Benchmark for NiCN2 (P63/mmc)

Volume
- expt.: 9.98 Å³/atom (293 K, diffraction)
- calculated, DFT-r2SCAN: 9.8 Å³/atom
- calculated, DFT-PBEsol: 8.998 Å³/atom
- calculated, r²SCAN+rVV10: 9.67 Å³/atom
- calculated, SevenNet-l3i5 (machine-learned potential): 9.777 Å³/atom
- calculated, DFT-PBE: 9.86 Å³/atom

Lattice constant c
- expt.: 9.272 Å (293 K, diffraction)
- calculated, DFT-PBEsol: 9.136 Å

Lattice constant a
- expt.: 3.153 Å (293 K, diffraction)
- calculated, DFT-PBEsol: 3.016 Å